* Hg$_{4}$S$_{3}$Te (P3m1): Stillinger-Weber (force field) V/N 26.9 Å^3/atom
* Hf$_{2}$ZrTiO$_{8}$ (Cmmm), -1.2% biaxial strain in the (010) plane: PBEsol V/N 11.7 Å^3/atom
* MoReSe$_{4}$ (P-6m2), at 4.5 GPa: PBE+D3(BJ) V/N 18.1 Å^3/atom
* Sc$_{3}$InGaN$_{5}$ (Cm), +2.4% biaxial strain in the (001) plane: PET-OMat-S (machine-learned potential) V/N 11.8 Å^3/atom
* trigonal Se (P3221), -1.2% biaxial strain in the (0001) plane: MACE-MPA-0+D3(BJ) (machine-learned potential) (remark: doubtful: it relaxed to a cell whose proportions differ from the given one's by over 8%) V/N 28.3 Å^3/atom; vs experiment: unstrained Se (P3221): volume = 27.10 Å³/atom (diffraction)
* Ba2Ag2PBi (P-6m2): PBE+D3 V/N 30.3 Å^3/atom
* Cu2As2O7 (C2/m): MACE-MPA-0 (machine-learned potential) (remark: not the ground state) V/N 13.5 Å^3/atom; vs experiment: Cu2As2O7 (C2/c): volume = 12.40 Å³/atom (293 K, diffraction)
* WGeSi (Cmcm), +1.6% uniaxial strain along [100]: LDA V/N 14.1 Å^3/atom
* FePtPdNi (Pmmm), +1.2% biaxial strain in the (100) plane: PBEsol V/N 13.2 Å^3/atom
* HfTiO4 (I-4m2), at 20 GPa: LDA V/N 11.2 Å^3/atom
* berlinite-type GaPO$_{4}$, at 16 GPa: LDA V/N 9.7 Å^3/atom; vs experiment: GaPO4 (P3121) at ambient pressure: volume = 12.60 Å³/atom (173 K, diffraction)
* PbSrHf$_{2}$O$_{6}$ (P4/mmm): SevenNet-0 (machine-learned potential) V/N 14.3 Å^3/atom
* Ba$_{2}$SnPbO$_{6}$ (Fm-3m), +1.6% biaxial strain in the (110) plane: PBEsol V/N 15.1 Å^3/atom
* Na$_{4}$MgAg (I422): PBEsol V/N 28.9 Å^3/atom
* Al2B4N5As (P3m1): PBE+D3(BJ) V/N 10.6 Å^3/atom
* TiSi$_{3}$O$_{8}$ (P-6m2), P-6m2 order with 50% unlike pairs: MACE-MPA-0+D3(BJ) (machine-learned potential) V/N 18.8 Å^3/atom